Calculated properties

DFT-HSE06 predicts that Bi2OS2 (space group P4/nmm, no. 129) has a theoretical minimum direct band gap of 1.28 eV. When it is measured, the optical gap is 0.99 eV (from a Tauc plot that assumes a direct transition, at an unstated temperature, by diffuse reflectance, on a powder).